Computed values

Calculations on ordered Hf₀.₅Ti₀.₅MoO₄ (P2/m) (+0.5% uniaxial strain along [001]) with r²SCAN yield an average volume per atom of 11.5 Å³ per atom.
With GGA-PBE, we obtain for LaHf₃Bi₅ (P6̄2m) (at 3 GPa) an average volume per atom of 37.9 Å³ per atom.
Calculations on 1T-NiTe₂ (+1% biaxial strain in the (0001) plane) with LDA yield an average volume per atom of 22.0 Å³ per atom. As measured, unstrained NiTe2 (P-3m1) has a volume of 22.94 Å³/atom (diffraction).
With GGA-PBEsol, we obtain for C15 ZrZn2 (Fd-3m) an average volume per atom of 16.0 Å³ per atom. As measured, it has a volume of 16.86 Å³/atom (diffraction).
With PET-OMAD-S+D3(BJ) (machine-learned potential), we obtain for Hf₂TiS₃Se₃ (P3m1) an average volume per atom of 20.2 Å³ per atom.
Calculations on TbTe (P-6m2) with GGA-PBE yield an average volume per atom of 31.3 Å³ per atom. In experiments on TbTe (Fm-3m), the volume is 28.51 Å³/atom (diffraction).
With GGA-PBE, we obtain for scheelite-type SrMoO₄ (I4₁/a) an average volume per atom of 15.2 Å³ per atom. As measured, SrMoO4 (I41/a) has a volume of 14.71 Å³/atom (diffraction).
With MACE-MPA-0 (machine-learned potential), we obtain for MoFe₂B₄ (Immm) (-1.5% uniaxial strain along [001]) an average volume per atom of 8.1 Å³ per atom. In experiments on unstrained MoFe2B4 (Immm), the volume is 8.47 Å³/atom (diffraction).
Calculations on AgAl (P6̄m2) with PET-OMat-S (machine-learned potential) yield an average volume per atom of 16.8 Å³ per atom. Measurements on AgAl (R-3m) find a volume of 17.18 Å³/atom (diffraction).
Calculations on WMo2 (P-3m1) (+2.4% biaxial strain in the (0001) plane) with PET-OMat-S (machine-learned potential) yield an average volume per atom of 16.4 Å³ per atom.
With optB88-vdW, we obtain for NbMo (Pm-3m) an average volume per atom of 17.0 Å³ per atom.
Calculations on Co₃Cu₃Sn₂ (Pmm2) with GGA-PBEsol yield an average volume per atom of 12.9 Å³ per atom.
Calculations on Li₂LaIn (Fm3̄m) with GGA-PBE yield an average volume per atom of 22.6 Å³ per atom.
Calculations on KFeSe2 (C2/c) (+1.5% biaxial strain in the (001) plane) with SevenNet-0 (machine-learned potential) yield an average volume per atom of 29.2 Å³ per atom.
With GGA-PBE, we obtain for ordered W₀.₁₂₅Mo₀.₈₇₅N (P6̄m2) (+1.6% biaxial strain in the (0001) plane) an average volume per atom of 10.3 Å³ per atom.
Calculations on ordered Ge₁.₅Si₁.₅N₄ (C2) (+1.5% biaxial strain in the (100) plane) with GGA-PBEsol yield an average volume per atom of 10.6 Å³ per atom.
With GGA-PBEsol, we obtain for NiAs-type TiAs (P6₃/mmc) (+0.8% biaxial strain in the (0001) plane) an average volume per atom of 17.3 Å³ per atom.
Calculations on ScMgGe (P6₃/mmc) with PET-OMAD-S (machine-learned potential) yield an average volume per atom of 18.5 Å³ per atom.
With PET-OMAD-S+D3(BJ) (machine-learned potential), we obtain for Zn2TeS (P-4m2) an average volume per atom of 22.6 Å³ per atom.
With r²SCAN, we obtain for CaCd₂P₂ (P3̄m1) an average volume per atom of 22.5 Å³ per atom. As measured, it has a volume of 22.28 Å³/atom (diffraction).
Calculations on GdGaAl₂O₆ (Cm) with PET-OMat-S (machine-learned potential) yield an average volume per atom of 12.0 Å³ per atom.
Calculations on Zn₇SeTe₆ (R3̄m) with LDA yield an average volume per atom of 21.7 Å³ per atom.
With LDA, we obtain for Ag2GeS3 (Cc) an average volume per atom of 20.8 Å³ per atom. When Ag2GeS3 (Cmc21) is measured, the volume is 22.06 Å³/atom (diffraction).
With MACE-MPA-0+D3(BJ) (machine-learned potential), we obtain for HfZrSi2O8 (Cmm2) an average volume per atom of 10.1 Å³ per atom.